Relaxed structures from a DFT study of Zr on Al's site in Al2O3 (R-3c); neutral

They can include metastable forms, forms that only their symmetry keeps from distorting, and reference structures, such as a clean host or a free molecule. Many lattices were held, and may come from another functional.

A supercell with the defect (31 Al, 48 O and 1 Zr atoms, net moment 1 μB), relaxed in r2SCAN:
80
Lattice="-4.7539 -8.2341 0 -9.5079 0 0 -4.7539 -2.7447 -8.6536" pbc="T T T"
Al -7.187 -4.165 -8.453
Al -14.266 -8.237 -8.411
Al -9.502 -8.185 -8.431
Al -11.833 -4.134 -8.442
O -13.39 -9.583 -7.556
O -8.447 -9.409 -7.618
O -11.15 -8.363 -7.56
O -15.862 -8.306 -7.558
O -13.525 -6.82 -7.558
O -8.764 -6.723 -7.581
O -10.94 -5.515 -7.585
O -6.195 -5.475 -7.564
O -13.384 -4.467 -7.608
O -8.806 -4.232 -7.58
O -11.161 -2.629 -7.57
O -6.658 -2.637 -7.615
Zr -4.812 -2.771 -6.898
Al -11.874 -6.862 -6.731
Al -7.125 -6.853 -6.727
Al -9.517 -2.749 -6.731
Al -9.507 -5.488 -6.252
Al -16.6 -9.562 -6.247
Al -11.957 -9.57 -6.215
Al -14.24 -5.554 -6.235
O -14.981 -9.717 -5.391
O -12.631 -8.104 -5.383
O -7.858 -8.111 -5.394
O -15.188 -6.88 -5.389
O -10.428 -6.855 -5.408
O -12.598 -5.611 -5.392
O -7.86 -5.601 -5.408
O -10.241 -4.006 -5.411
O -8.061 -2.75 -5.396
O -12.763 -2.704 -5.36
O -10.319 -9.657 -5.327
O -5.473 -4.122 -5.316
Al -9.515 -8.215 -4.557
Al -11.88 -4.113 -4.561
Al -7.137 -4.133 -4.552
Al -14.269 -8.235 -4.543
Al -11.888 -6.854 -4.077
Al -7.133 -6.866 -4.081
Al -9.506 -2.747 -4.083
Al -4.765 -2.74 -4.085
O -8.589 -4.128 -3.253
O -10.978 -8.214 -3.216
O -6.209 -8.234 -3.229
O -13.538 -6.972 -3.229
O -8.786 -6.967 -3.248
O -11.15 -5.369 -3.249
O -6.412 -5.402 -3.21
O -3.825 -4.104 -3.245
O -6.403 -2.869 -3.244
O -11.141 -2.847 -3.224
O -8.784 -1.259 -3.236
O -4.037 -1.256 -3.247
Al -9.509 -5.489 -2.406
Al -4.741 -5.483 -2.41
Al -7.135 -1.384 -2.413
Al -2.389 -1.363 -2.418
Al -14.257 -8.236 -1.906
Al -9.523 -8.233 -1.935
Al -11.875 -4.109 -1.936
Al -7.126 -4.132 -1.934
O -12.609 -8.35 -1.065
O -7.881 -8.352 -1.118
O -10.234 -6.747 -1.085
O -12.797 -5.469 -1.121
O -8.058 -5.491 -1.086
O -10.231 -4.23 -1.087
O -5.478 -4.234 -1.084
O -7.843 -2.657 -1.128
O -3.111 -2.636 -1.089
O -5.67 -1.381 -1.088
O -5.479 -6.77 -1.034
O -10.417 -1.366 -1.036
Al -7.178 -6.861 -0.254
Al -11.87 -6.831 -0.254
Al -9.469 -2.784 -0.248
Al -4.759 -2.751 -0.241

A supercell with the defect (63 Al, 96 O and 1 Zr atoms, net moment 1 μB), relaxed in r2SCAN:
160
Lattice="9.5079 -5.4894 -4.3268 0 10.9788 -4.3268 9.5079 5.4894 4.3268" pbc="T T T"
Zr 9.45 5.463 -6.896
Al 11.923 6.902 -6.25
Al 9.527 2.681 -6.239
Al 7.063 6.899 -6.219
O 8.78 -1.481 -5.409
O 8.579 1.347 -5.407
O 11.173 2.621 -5.4
O 6.203 5.482 -5.403
O 11.006 5.528 -5.357
O 13.546 6.751 -5.406
O 6.385 8.372 -5.399
O 11.158 8.361 -5.402
O 8.788 4.116 -5.314
O 8.699 6.813 -5.324
Al 9.517 0.008 -4.564
Al 11.892 4.119 -4.553
Al 4.755 8.224 -4.559
Al 14.24 8.231 -4.565
Al 7.123 4.098 -4.544
Al 9.501 8.257 -4.549
Al 9.51 -2.69 -4.106
Al 7.129 1.366 -4.082
Al 11.889 1.376 -4.091
Al 4.756 5.485 -4.09
Al 9.497 5.495 -4.071
Al 14.264 5.487 -4.083
Al 2.431 9.59 -4.115
Al 7.127 9.615 -4.077
Al 11.881 9.609 -4.092
Al 16.58 9.554 -4.129
O 10.572 -3.916 -3.293
O 10.239 -1.228 -3.25
O 12.808 0.007 -3.25
O 3.11 5.372 -3.252
O 3.33 8.214 -3.254
O 0.872 9.249 -3.287
O 14.961 9.479 -3.254
O 12.61 11.089 -3.252
O 17.11 11.09 -3.295
O 7.859 -2.866 -3.235
O 5.484 -1.253 -3.247
O 8.051 -0.001 -3.244
O 5.48 1.261 -3.247
O 10.235 1.275 -3.249
O 7.843 2.838 -3.217
O 12.614 2.858 -3.245
O 5.674 4.114 -3.245
O 10.435 4.126 -3.232
O 15.182 4.114 -3.246
O 7.855 5.37 -3.228
O 12.625 5.378 -3.23
O 17.359 5.371 -3.246
O 5.496 6.967 -3.249
O 10.228 6.978 -3.232
O 14.991 6.971 -3.245
O 12.794 8.227 -3.249
O 17.567 8.239 -3.24
O 8.043 8.257 -3.216
O 5.483 9.498 -3.239
O 10.235 9.499 -3.245
O 3.109 11.093 -3.244
O 7.862 11.095 -3.244
Al 7.133 -1.362 -2.4
Al 11.889 -1.364 -2.411
Al 4.755 2.745 -2.406
Al 14.258 2.745 -2.408
Al 9.506 2.751 -2.404
Al 2.385 6.853 -2.413
Al 7.135 6.863 -2.399
Al 11.879 6.86 -2.402
Al 16.636 6.858 -2.4
Al 4.757 10.978 -2.402
Al 9.511 10.979 -2.406
Al 14.254 10.975 -2.411
Al 4.757 0.001 -1.928
Al 9.509 0.01 -1.923
Al 14.249 0.003 -1.94
Al 2.386 4.124 -1.938
Al 7.133 4.117 -1.914
Al 11.883 4.121 -1.919
Al 16.638 4.12 -1.928
Al 4.759 8.232 -1.922
Al 9.505 8.232 -1.916
Al 14.256 8.228 -1.924
Al 7.131 12.346 -1.929
Al 11.891 12.337 -1.941
O 3.843 -1.378 -1.087
O 8.584 -1.358 -1.078
O 13.339 -1.365 -1.08
O 1.654 -0.112 -1.069
O 6.402 -0.103 -1.081
O 11.157 -0.104 -1.088
O 15.889 -0.116 -1.119
O 4.037 1.487 -1.088
O 8.781 1.487 -1.078
O 13.529 1.488 -1.093
O 6.214 2.746 -1.075
O 10.962 2.749 -1.082
O 1.465 2.764 -1.12
O 15.709 2.754 -1.087
O 4.034 4.01 -1.095
O 8.78 4.008 -1.074
O 13.531 4.011 -1.08
O 1.657 5.598 -1.08
O 6.407 5.601 -1.078
O 11.156 5.601 -1.074
O 15.907 5.597 -1.083
O 3.841 6.859 -1.088
O 8.587 6.861 -1.072
O 13.339 6.861 -1.081
O 6.402 8.121 -1.075
O 11.155 8.119 -1.081
O 15.906 8.116 -1.08
O 4.027 9.717 -1.08
O 8.777 9.713 -1.075
O 13.532 9.713 -1.089
O 6.212 10.978 -1.081
O 10.966 10.968 -1.096
O 8.778 12.229 -1.086
O 13.534 12.233 -1.082
O 6.392 13.828 -1.089
O 11.174 13.811 -1.129
O 18.289 1.467 -1.04
O 8.599 15.099 -1.041
Al 2.402 1.407 -0.256
Al 11.883 1.375 -0.25
Al 16.584 1.38 -0.257
Al 9.545 13.673 -0.252
Al 7.135 1.372 -0.241
Al 4.756 5.491 -0.249
Al 9.508 5.489 -0.235
Al 14.261 5.495 -0.241
Al 7.125 9.604 -0.24
Al 11.887 9.602 -0.249
Al 9.51 2.744 0.24
Al 4.78 2.754 0.236
Al 14.239 2.766 0.236
Al 7.13 6.862 0.243
Al 11.885 6.861 0.241
Al 9.503 10.943 0.236
O 5.684 1.37 1.081
O 10.426 1.365 1.07
O 15.124 1.416 1.094
O 7.864 2.641 1.091
O 12.603 2.636 1.064
O 3.177 2.67 1.093
O 5.491 4.238 1.067
O 10.23 4.228 1.087
O 8.057 5.493 1.092
O 12.803 5.487 1.085
O 10.237 6.745 1.09
O 5.48 6.757 1.075
O 7.863 8.339 1.093
O 12.621 8.343 1.072
O 10.433 9.59 1.067
O 10.231 12.373 1.092
Al 7.126 4.128 1.909
Al 11.88 4.107 1.913
Al 9.52 8.232 1.918
Al 9.514 5.486 2.41

A supercell with the defect (31 Al, 48 O and 1 Zr atoms, net moment 1 μB), relaxed in HSE06:
80
Lattice="-4.7509 -8.2288 0 -9.5018 0 0 -4.7509 -2.7429 -8.6486" pbc="T T T"
Al -14.256 -8.232 -8.407
Al -9.496 -8.18 -8.428
Al -7.181 -4.162 -8.45
Al -11.826 -4.13 -8.438
O -13.379 -9.578 -7.554
O -8.445 -9.41 -7.62
O -11.143 -8.357 -7.558
O -15.853 -8.301 -7.556
O -13.516 -6.814 -7.556
O -8.759 -6.718 -7.579
O -10.933 -5.51 -7.582
O -6.192 -5.471 -7.562
O -13.381 -4.458 -7.611
O -8.799 -4.229 -7.578
O -11.153 -2.627 -7.567
O -6.644 -2.633 -7.619
Zr -4.806 -2.769 -6.88
Al -11.866 -6.858 -6.731
Al -7.121 -6.849 -6.727
Al -9.51 -2.747 -6.731
Al -16.588 -9.557 -6.246
Al -11.949 -9.564 -6.215
Al -14.232 -5.551 -6.235
Al -9.501 -5.485 -6.25
O -14.97 -9.711 -5.391
O -12.622 -8.099 -5.383
O -7.854 -8.107 -5.395
O -15.178 -6.876 -5.389
O -10.422 -6.851 -5.407
O -12.591 -5.606 -5.392
O -7.855 -5.598 -5.407
O -10.234 -4.003 -5.41
O -12.755 -2.702 -5.357
O -8.055 -2.749 -5.396
O -10.311 -9.654 -5.324
O -5.469 -4.117 -5.314
Al -9.509 -8.21 -4.558
Al -11.872 -4.11 -4.561
Al -7.133 -4.131 -4.552
Al -14.259 -8.229 -4.545
Al -7.129 -6.861 -4.08
Al -11.88 -6.85 -4.077
Al -9.499 -2.745 -4.083
Al -4.762 -2.739 -4.075
O -8.583 -4.125 -3.254
O -10.971 -8.209 -3.216
O -6.205 -8.229 -3.231
O -13.529 -6.968 -3.231
O -8.781 -6.963 -3.25
O -11.143 -5.365 -3.25
O -6.408 -5.398 -3.21
O -3.822 -4.102 -3.244
O -6.399 -2.868 -3.243
O -11.134 -2.845 -3.225
O -8.778 -1.258 -3.237
O -4.034 -1.255 -3.246
Al -9.503 -5.485 -2.408
Al -4.738 -5.481 -2.411
Al -7.131 -1.383 -2.414
Al -2.386 -1.361 -2.419
Al -14.249 -8.23 -1.909
Al -9.518 -8.227 -1.935
Al -11.867 -4.106 -1.936
Al -7.121 -4.13 -1.933
O -12.604 -8.346 -1.065
O -7.876 -8.347 -1.121
O -10.228 -6.742 -1.087
O -12.788 -5.466 -1.123
O -8.052 -5.489 -1.088
O -10.224 -4.228 -1.089
O -5.474 -4.232 -1.085
O -7.838 -2.656 -1.13
O -3.109 -2.633 -1.091
O -5.667 -1.379 -1.089
O -5.475 -6.765 -1.039
O -10.411 -1.365 -1.041
Al -7.172 -6.858 -0.259
Al -11.864 -6.827 -0.258
Al -9.464 -2.781 -0.252
Al -4.756 -2.749 -0.243

A supercell with the defect (31 Al, 48 O and 1 Zr atoms, net moment 1 μB), relaxed in PBEsol:
80
Lattice="-4.7727 -8.2666 0 -9.5455 0 0 -4.7727 -2.7555 -8.6721" pbc="T T T"
Al -7.211 -4.182 -8.469
Al -11.882 -4.146 -8.458
Al -14.322 -8.27 -8.429
Al -9.542 -8.22 -8.447
O -13.437 -9.622 -7.575
O -8.485 -9.456 -7.633
O -11.196 -8.396 -7.579
O -15.928 -8.343 -7.578
O -13.58 -6.843 -7.578
O -8.801 -6.749 -7.599
O -10.983 -5.534 -7.603
O -6.218 -5.5 -7.583
O -13.442 -4.479 -7.62
O -8.839 -4.25 -7.598
O -11.205 -2.637 -7.589
O -6.674 -2.645 -7.629
Zr -4.83 -2.783 -6.908
Al -11.922 -6.888 -6.751
Al -9.553 -2.759 -6.751
Al -7.154 -6.882 -6.747
Al -16.667 -9.603 -6.26
Al -9.545 -5.509 -6.265
Al -12 -9.608 -6.229
Al -14.298 -5.574 -6.249
O -15.039 -9.758 -5.406
O -12.679 -8.135 -5.398
O -7.888 -8.143 -5.409
O -15.25 -6.908 -5.404
O -10.471 -6.881 -5.422
O -12.648 -5.634 -5.406
O -7.889 -5.626 -5.422
O -10.28 -4.019 -5.426
O -8.094 -2.761 -5.41
O -12.819 -2.716 -5.377
O -10.354 -9.7 -5.345
O -5.493 -4.133 -5.333
Al -14.325 -8.268 -4.558
Al -9.552 -8.247 -4.573
Al -11.927 -4.13 -4.576
Al -7.165 -4.149 -4.568
Al -11.935 -6.881 -4.086
Al -7.161 -6.893 -4.089
Al -9.543 -2.758 -4.091
Al -4.784 -2.751 -4.094
O -8.821 -6.996 -3.257
O -11.196 -5.388 -3.258
O -8.621 -4.144 -3.263
O -3.839 -4.12 -3.256
O -6.429 -2.881 -3.254
O -4.053 -1.259 -3.257
O -6.231 -8.266 -3.238
O -11.018 -8.247 -3.228
O -13.592 -7.002 -3.238
O -6.439 -5.42 -3.221
O -11.187 -2.86 -3.235
O -8.82 -1.262 -3.245
Al -9.546 -5.51 -2.417
Al -4.761 -5.506 -2.421
Al -7.162 -1.388 -2.424
Al -2.397 -1.369 -2.428
Al -14.314 -8.268 -1.907
Al -9.559 -8.265 -1.938
Al -11.923 -4.126 -1.939
Al -7.155 -4.147 -1.937
O -12.655 -8.385 -1.072
O -7.908 -8.387 -1.119
O -10.273 -6.773 -1.09
O -12.851 -5.492 -1.123
O -8.092 -5.512 -1.091
O -5.499 -4.252 -1.09
O -10.272 -4.25 -1.092
O -7.874 -2.664 -1.131
O -3.123 -2.645 -1.095
O -5.693 -1.386 -1.094
O -5.501 -6.793 -1.041
O -10.46 -1.374 -1.042
Al -11.918 -6.86 -0.26
Al -7.205 -6.887 -0.26
Al -9.508 -2.795 -0.252
Al -4.778 -2.761 -0.247
